DFT results

formula	space group	system	theory	remark	result	measured
WV2C2Si	P6_3/mmc	-	WC	-	E_f -0.34 eV per atom	-
MnW2Co3Pt3Ni3	P-1	-	DFT-PBEsol	doubtful: it relaxed to a cell whose proportions differ from the given one's by over 8%	DOS within ~0.4 eV of E_F 0.813 states/eV per atom; spin polarization around the Fermi energy 5.33 %; isotropic shear modulus μ (Hill approximation) 130.4 GPa; Young's modulus (Voigt–Reuss–Hill average) 336.1 GPa; maximum zone-centre phonon frequency ω_max of the modelled cell 271.9 cm⁻¹; largest atomic spin magnetic moment 3.576 μ_B	-
ZrV5Ga2N2	Amm2	-	vdW-DF3-opt1	-	E_f -0.82 eV per atom	-
Si2CSn	Fmm2	+1.5% equibiaxial strain in (010)	DFT-r2SCAN	-	strain energy per atom 5.725 meV/atom; mean biaxial stress (tension positive) 3.195 GPa	-
Y2SnAlC	P4/mmm	-	DFT-PBEsol	-	lowest Γ-point phonon frequency excluding acoustic modes (imaginary reported as negative) 90.99 cm⁻¹	-
GaIn2Sb3	P3m1	-	PET-OMAD-S (machine-learned potential)	-	isotropic shear modulus μ (Hill approximation) 21.73 GPa; Young's modulus (Voigt–Reuss–Hill average) 55.87 GPa; c11 75.73 GPa; c12 28.42 GPa; c13 24.74 GPa; c33 83.04 GPa	-
InSeS	P2_1/c	-	DFT-r2SCAN	-	average electron effective mass 0.47 m0	-
CuI	C2/m	-	rVV10	without LO-TO splitting	ω_max(Γ) 228 cm⁻¹	CuI (F-43m): highest zone-centre phonon = 133 cm⁻¹ (single crystal, 80 K, Raman)
delafossite CuGaO2	R-3m	-0.5% biaxial strain in the (10-10) plane	evGW0@PBEsol	-	theoretical minimum direct band gap 3.618 eV	unstrained CuGaO2 (Pna21): band gap = 1.47 eV (powder, diffuse reflectance absorption edge)
Cu2Al2S3O	Pm	-	DFT-r2SCAN	-	mean atomic volume 15.1 Å3/atom	-
CdZn6S7	R3m	+5.4% shear strain between [11-20] and [0001]	DFT-HSE06	-	theoretical bandgap energy 2.72 eV	-
NbMoTe4	P-6m2	-	DFT (LDA)	-	theoretical bandgap energy 0.00 eV	-
Lu2Ni2Al	Immm	-	DFT-PBEsol	-	lowest Γ-point phonon frequency excluding acoustic modes (imaginary reported as negative) 107.7 cm⁻¹	-
PtZnAg2	P-6m2	-	SevenNet-0 (machine-learned potential)	-	lowest Γ-point phonon frequency excluding acoustic modes (imaginary reported as negative) 35.99 cm⁻¹	-
Fe2Ga	I4/mcm	-	DFT-r2SCAN	-	mean atomic volume 13.0 Å3/atom	-
vanadium aluminium carbide MAX phase	P6_3/mmc	-0.5% equibiaxial strain in (11-20)	DFT-HSE06	without LO-TO splitting	ω_max(Γ) 722 cm⁻¹	-